C2H6NI2 (P-1): theory against experiment

### Volume
| source | value | notes |
|---|---|---|
| DFT-HSE06 | 16.16 Å³/atom | calculated |
| r²SCAN+SOC | 15.16 Å³/atom | calculated |
| rVV10 | 14.36 Å³/atom | calculated |
| PBEsol+D3(BJ) | 13.4 Å³/atom | calculated |
| DFT-PBEsol | 14.58 Å³/atom | calculated |
| HSE06+D3 | 14.88 Å³/atom | calculated |
| r²SCAN+D3(BJ) | 14.37 Å³/atom | calculated |
| DFT-r2SCAN | 15.14 Å³/atom | calculated |
| r²SCAN+rVV10 | 14.13 Å³/atom | calculated |
| vdW-DF-cx | 14.18 Å³/atom | calculated |
| lab | 14.31 Å³/atom | 85 K, diffraction |